C4H8N10O2 (P-1): calculated and measured properties

### Volume
| source | value | notes |
|---|---|---|
| r2SCAN+rVV10 | 8.92 Å³/atom | calculated |
| measured | 9.41 Å³/atom | 296 K, diffraction |